When Y2InN (P63/mmc) is calculated with HSE06, the electronic DOS in a window of about ±0.2 eV centered on the Fermi energy is 0.447 states/eV per atom. When rock-salt TiC (Fm-3m) (+2% uniaxial strain along [111]) is calculated with PET-MAD-S 1.6 (machine-learned potential), the average volume per atom is 10.4 Å^3/atom. In the lab, unstrained TiC (Fm-3m) shows a volume of 10.13 Å³/atom (diffraction).